formula  symmetry  case  observed  method  remark  result
AgCu2In  F-43m  at 6 GPa  -  rSCAN  -  density of states within about 0.2 eV of the Fermi energy 0.248 states/eV per atom; Fermi-surface average of v$_F$ 13.61 10⁵ m/s
BaFe$_2$ZrO$_6$  R3  -  -  PET-OMat-S (machine-learned potential)  -  compression modulus 121 GPa
ordered In$_{0.75}$Ga$_{0.25}$P$_{0.25}$Sb$_{0.75}$  Pmm2  ε_[001] = +2.4%, uniaxial  -  DFT (PBE)  -  mean atomic volume 32.5 Å3/atom
Pb$_3$ZrSn$_2$O$_9$  Pmm2  -  -  SevenNet-l3i5 (machine-learned potential)  -  E$_{form}$ -1.72 eV atom⁻¹
CaCdAsBr  Pmm2  -  -  revTPSS  -  E$_{form}$ -0.85 eV atom⁻¹
ordered Hf$_{0.75}$Zr$_{0.25}$O$_2$  Amm2  uniaxial [100] strain of +1.6%, laterally clamped  -  DFT (PBEsol)  doubtful  reciprocal of the direction-averaged inverse hole effective mass 1.698 mₑ
Na5Cl3Br2  Immm  -  -  PBE+rVV10L+U  -  electron effective mass m* 0.36 mₑ
SeSnO4  Cmmm  -  -  DFT (PBEsol)  -  crystal density 6.026 g/cm3; average distance from each atom to its closest neighbor 2.046 Å; lattice constant a 6.701 Å; b 6.749 Å; unit-cell edge length c 3.188 Å; average Se-site bond length (6 nearest neighbors) 2.047 Å
ordered Hf$_{0.25}$Ti$_{0.75}$Si$_{0.75}$Ge$_{0.25}$  Pm  -  -  DFT-LDA  -  density of states within about 0.2 eV of the Fermi energy 0.290 states/eV per atom
ordered Cs$_{0.5}$Rb$_{0.5}$Br  P4/mmm  -  -  DFT (PBEsol)  -  electron effective mass m* 0.32 mₑ
K2CdF2Cl2  P4/mmm  -  -  r²SCAN+D3(BJ)  -  E$_{form}$ -2.35 eV atom⁻¹
Ti4PtNi3Si4  Pm  -  -  optB86b-vdW  -  calculated bandgap 0.00 eV
Hf$_5$N$_5$O$_2$  C2/m  -  -  MACE-MPA-0 (machine-learned potential)  -  mean atomic volume 11.6 Å3/atom
InGa$_2$Al$_3$N$_6$  Cm  uniaxial [001] strain of +1%, laterally clamped  -  r2SCAN meta-GGA  -  electron effective mass m* 0.24 mₑ
Zn3InAlO6  R3m  -  -  MACE-MPA-0 (machine-learned potential)  -  E$_{form}$ -1.96 eV atom⁻¹
Ge$_6$SSe$_3$Te$_2$  Pm  -  -  DFT-LDA  -  E$_{form}$ -0.18 eV atom⁻¹
Cs$_3$La$_3$Si$_2$Cl$_4$  Cc  -  -  PET-OMat-S+D3(BJ) (machine-learned potential)  -  mean atomic volume 37.2 Å3/atom
CsI  Fm-3m  -1.5% biaxial strain in the (001) plane  unstrained CsI (Pm-3m): band gap = 6.2 eV  GW (G0W0@PBE)  -  calculated lowest direct bandgap 6.000 eV
bcc Ni  -  -  Ni (fcc, Fm-3m): ordered moment = 0.6 μB (for Ni, 0 K, neutron diffraction)  MS2  -  density of states within about 0.2 eV of the Fermi energy 0.824 states/eV per atom; Fermi-surface average of v$_F$ 5.187 10⁵ m/s; spin polarisation of the electronic states near the Fermi level -56.86 %; maximum atom-resolved spin moment 0.669 μ_B
hexagonal Na3P  P63/mmc  -  -  HSE06 hybrid DFT  -  calculated lowest direct bandgap 1.128 eV
Ca$_2$SnTeO$_6$  C2/m  -  -  DFT (PBE)  -  electron effective mass m* 0.45 mₑ
HfZrN  Cmmm  -  -  MACE-MPA-0 (machine-learned potential)  -  E$_{form}$ -1.27 eV atom⁻¹
beta-NiZn  Pm$\bar{3}$m  -  -  revTPSS  -  density of states within about 0.2 eV of the Fermi energy 0.563 states/eV per atom; Fermi-surface average of v$_F$ 4.540 10⁵ m/s
half-Heusler MnPtSn  -  (111)-plane biaxial strain: +1%  unstrained MnPtSn (F-43m): volume = 20.47 Å³/atom (diffraction)  SevenNet-0 (machine-learned potential)  -  mean atomic volume 20.2 Å3/atom